1. monoclinic As$_2$BiLa$_4$Te (P2/m): DFT (r2SCAN) lattice constant a 7.774 Å, lattice constant b 4.493 Å, lattice constant c 7.885 Å
2. hexagonal Cu$_3$Sn (P6$_3$/mmc), Cu-site Cd ($\mathrm{Cd_{Cu}}$), 1/18 substitution: DFT (PBEsol) density of states within about 0.4 eV of the Fermi level 0.249 states/eV per atom
3. cubic AsMnMo (F$\bar{4}$3m), (110) slab, 11.9 Å thick film: DFT (r2SCAN) (remark: doubtful) mean distance to the nearest neighbour 2.409 Å, distance between the film's outermost nuclei 10.20 Å, shortest distance between two atoms 2.307 Å
4. monoclinic Ag$_2$Au$_2$Mg$_3$ (C2/m), Mg-site Ca ($\mathrm{Ca_{Mg}}$) (next to 2 Ag, 6 Au and 6 Mg), 1/12 substitution: DFT (PBEsol) density of states within about 0.4 eV of the Fermi level 0.285 states/eV per atom
5. tetragonal Ge$_3$Nb$_4$W (I4/mcm), (101) slab, 11.4 Å thick film: hybrid DFT (HSE06) density of states within about 0.2 eV of the Fermi level 0.351 states/eV per atom
6. YCuSe2 (P3m1): hybrid DFT (HSE06) calculated band gap 2.13 eV
7. Hf5Ta2C7 (P-1), neutral C vacancy (next to 3 Hf and 3 Ta), 28-atom cell: hybrid DFT (HSE06) density of states within about 0.4 eV of the Fermi level 0.174 states/eV per atom
8. tetragonal NiPdSb$_2$Sr (P4/nmm), (100) slab, 4.5 Å thick film: DFT-LDA work function 3.71 eV
9. tetragonal Si$_2$Ta$_5$V (P$\bar{4}$m2): DFT (PBEsol) (remark: doubtful: the cell and its end members may not have kept one structure) energy of mixing from V3Si and Ta3Si in the Pm-3n structure 27.92 meV/atom
10. cubic gallium antimonide, Ga-site C ($\mathrm{C_{Ga}}$), 1/16 substitution: r2SCAN+rVV10 calculated gap between filled and empty levels 0.000 eV
11. SrScAs (I4/mmm): DFT (PBEsol) elastic constant C33 92.52 GPa, elastic constant C44 28.78 GPa, Poisson's ratio (Hill average) 0.246, longitudinal speed of sound in a polycrystal 4.551 km/s, transverse speed of sound in a polycrystal 2.640 km/s, elastic Debye temperature 297.0 K
12. hexagonal Au$_5$Ta (P$\bar{6}$2m), (10$\bar{1}$0) slab, 4.3 Å thick film: HSE12s work function 5.07 eV
13. trigonal Ag$_2$Ga$_2$MgSr (P$\bar{3}$m1): DFT (r2SCAN) lattice constant a 4.505 Å, lattice constant c 7.481 Å, density 5.900 g/cm³, mean distance to the nearest neighbour 2.793 Å, shortest distance between two atoms 2.615 Å
14. orthorhombic Mn$_2$NPY (Cmcm), (100) slab, 5.4 Å thick film: r2SCAN+rVV10 work function 3.71 eV
15. orthorhombic MgO$_8$Sn$_5$Zn$_2$ (Pmm2): hybrid DFT (HSE06) calculated band gap 1.78 eV
16. trigonal Al$_3$Cu$_2$PtZr$_3$ (P31m): rev-vdW-DF2 density of states within about 0.4 eV of the Fermi level 0.562 states/eV per atom
17. tetragonal yttrium niobate (I4$_1$/a), (001) slab, 8.2 Å thick film: DFT (PBEsol) electron affinity 3.56 eV
18. tetragonal MoSi$_2$Zr$_2$ (P4/mbm), Si-site In ($\mathrm{In_{Si}}$), 1/12 substitution: PET-OMat-S (machine-learned potential) substitution energy 2.49 eV
19. tetragonal As$_2$EuRu$_2$ (I4/mmm): DFT (PBEsol) lattice constant a 4.154 Å, lattice constant c 10.38 Å, density 9.347 g/cm³, mean distance to the nearest neighbour 2.577 Å, shortest distance between two atoms 2.411 Å; vs lab value: a = 4.172, c = 10.778 Å (polycrystal, powder XRD)
20. cubic Fe$_{11}$Si$_5$ (Pm$\bar{3}$m), Fe-site As ($\mathrm{As_{Fe}}$) (next to 8 Fe), 1/22 substitution: DFT (r2SCAN) (remark: doubtful: it includes the strain energy of another functional's geometry) substitution energy 1.10 eV
21. tetragonal AgSr$_8$ (I4/mmm), (001) slab, 8.8 Å thick film: r2SCAN+D4 surface energy 0.38 J/m2
22. tetragonal Ga$_2$V$_3$ (P4/mbm), (100) slab, 9.8 Å thick film: HISS work function 4.36 eV
23. rutile iridium dioxide, O-site C ($\mathrm{C_{O}}$), C doping level: 12.5%: DFT (r2SCAN) density of states within about 0.4 eV of the Fermi level 0.428 states/eV per atom
24. rhombohedral AuMg$_4$Zn$_3$ (R$\bar{3}$m): AM05 density of states within about 0.4 eV of the Fermi level 0.301 states/eV per atom